Simulation summary

* BiSbSeTe2 in R3m, no. 160, two-dimensional crystal, N = 2 layers: r2SCAN+D3(BJ) calculated E_gap 0.63 eV
* VMnP in P4/nmm, no. 129, (100) slab, slab thickness = 6.9 Å: GGA-PBE (remark: doubtful) calculated E_gap 0.00 eV
* GeSi3 in R-3, no. 148: PBE+D2 calculated E_gap 0.00 eV
* BeZnSnGeP4 in I-4, no. 82, (100) slab, slab thickness = 13.5 Å: HSE calculated E_gap 0.50 eV
* GeSiO4 in P21, no. 4: HSE06@PBE calculated E_gap 6.10 eV
* NaLiNb2O6 in R3, no. 146: GGA-PBEsol calculated E_gap 4.03 eV
* BiSbSe3 in Pnma, no. 62: HSE06@PBE calculated E_gap 1.38 eV
* MgZnO2 in R-3m, no. 166, (11-20) slab, slab thickness = 9.0 Å: PBE0@PBE calculated E_gap 3.62 eV [expt.: Mg0.5Zn0.5O (alloy): band gap 4.5 eV (film, metastable solid solution)]
* Al2InGaN4 in Cm: r²SCAN calculated E_gap 2.37 eV
* Nb3NiZn in I4mm, no. 107: DFT-LDA calculated E_gap 0.00 eV
* Cd2HgTe3 in I-4m2, no. 119, (100) slab, slab thickness = 4.7 Å: DFT-LDA calculated E_gap 1.57 eV
* Ag3Cl2Br in Immm, no. 71: HSE06@PBE calculated E_gap 2.16 eV
* Li3PS2Se2 in Fmm2, (110) surface, 8.7 Å film: GGA-PBE calculated E_gap 2.31 eV
* MgGe3O4, two-dimensional crystal: HSE calculated E_gap 3.18 eV
* Cd2Hg2ZnS5 in Imm2, no. 44, (100) slab, slab thickness = 4.1 Å: GGA-PBEsol calculated E_gap 1.64 eV
* wurtzite InP in P63mc, (10-10) surface, 3.6 Å film: HSE03 calculated E_gap 2.26 eV [expt.: InP (P63mc): band gap 1.42 eV (nanostructure, 300 K, photoluminescence)]